a fit to the RPA's screening (on r2SCAN's bands) run on Ca2Sb2S5 (#14) finished: inverse range of the screening = 1.22 Å⁻¹
r²SCAN run on Li3V5O8 (#166) finished: net magnetic moment = 0.1 μB/atom
r²SCAN run on Pd2TlPb3 (Fmm2) finished: bulk modulus = 71 GPa
r²SCAN run on Hf2Ni6Pt (C2/m), (011) surface, no spin finished: work function = 4.3 eV
r2SCAN+rVV10 run on HgInAsSe (#160) finished: density = 6.83 g/cm³, energy above competing phases = 24 meV/atom, cohesive energy = 2.61 eV/atom
r²SCAN run on PdSi (#198), (210)-oriented surface finished: surface energy = 0.4 J/m2
r²SCAN run on Gd15Bi16ScO48 (R3) finished: density = 8.60 g/cm³, energy above competing phases = 87 meV/atom, cohesive energy = 5.42 eV/atom
r²SCAN run on ZrGe2 (Cmcm), (021) surface finished: adsorption energy of whole H2O in r2SCAN = -0.62 eV
r²SCAN run on CeZnGe2 (#139) finished: net magnetic moment = 0.0 μB/atom
r2SCAN+rVV10 run on Ca3Bi2O (Cmcm), (150) surface finished: work function = 3.8 eV
r2SCAN+rVV10 run on Ga2TeSe (P-6m2) finished: calculated band gap = 0.6 eV; vs expt.: GaTe0.5Se0.5 (alloy, monoclinic, C2/m): band gap = 1.8 eV (nanostructure, photoluminescence)
r2SCANh run on Zn7Pt(O2)8 (R-3) finished: density = 6.39 g/cm³, energy above competing phases = 350 meV/atom